rhombohedral GeTe, Br replacing Te (Br_{Te}), 1 out of 16 by DFT (LDA) → calculated largest gap near EF 0.335 eV, calculated energy separation between the highest filled and lowest empty states 0.000 eV [experimental value: undoped GeTe (distorted rock salt, R3m): band gap = 0.6 eV]
Ta2Si(101) surface (I4/mcm), 9.8 Å thick film by DFT-PBE → electronic density of states near the Fermi level (within about 0.2 eV) 0.838 states/eV per atom
Ga3Pt5 (Cmmm), neutral Pt vacancy (V_{Pt}) (next to 6 Ga and 6 Pt), 32-site supercell by DFT-PBEsol → electronic density of states near the Fermi level (within about 0.4 eV) 0.322 states/eV per atom
Ga2Al3AsSb4 (Cm) by PET-OMAD-S (machine-learned potential) → volume 28 A^3/atom
In3GaAl4 (Pm) by DFT (r2SCAN) → calculated energy band gap 0.0 eV
SnHfO4 (P21/m), neutral Hf vacancy (V_{Hf}), 24-atom cell, μi = μi(pure element) by MACE-MPA-0 (machine-learned potential) → formation enthalpy 16.4 eV
NiCoFe(100) surface (I4mm), 4.9 Å thick film by DFT-PBEsol → work function 4.5 eV
GaScY2N4(11-20) surface (R3m), 6.6 Å thick film by DFT (r2SCAN) → ionization potential 3.4 eV